DFT results

With HSE, we obtain for HfTaAl2 (P4/mmm, tetragonal) a density of states within about 0.2 eV of the Fermi level of 0.413 states/eV per atom. With PET-OMAD-S (machine-learned potential), we obtain for TiSiP2 (Pm) a bulk modulus of 126 GPa. Calculations on LaRu2Cu2C (P4/mmm, tetragonal) with r²SCAN+SOC yield a formation energy of -0.12 eV/atom. In the lab, unstrained HfN (Fm-3m) shows a volume of 11.53 Å³/atom (diffraction). Calculations on δ-HfN (ε_[111] = -2.4%, uniaxial) with OFR2 yield a volume of 11.3 Å³/atom. Calculations on MgAt2 (P42/nmc, tetragonal) with HSE06+D3 yield a lattice constant a of 4.432 Å, a lattice constant c of 13.67 Å, a density of 5.497 g/cm³, a mean distance to the nearest neighbour of 2.834 Å and a mean distance from Mg to its 4 nearest neighbours of 2.834 Å. Calculations on Ni3AgN (Pm-3m, cubic) with PET-OMat-S (machine-learned potential) (remark: without LO-TO splitting) yield a highest zone-center phonon frequency of 464 cm-1. With GGA-PBEsol, we obtain for ordered CdS0.2Se0.4Te0.4 (R3m, rhombohedral) a density of 5.628 g/cm³, a mean distance to the nearest neighbour of 2.637 Å, a lattice constant a of 4.379 Å, a lattice constant c of 53.70 Å and a mean distance from the Cd site to its 4 nearest neighbours of 2.686 Å. Calculations on Al4AsSb3 (P-4m2) (-2% uniaxial strain along [100]) with DFT-LDA yield an energy relative to the unstrained cell of 3.043 meV/atom and a uniaxial stress, positive in tension of -1.825 GPa.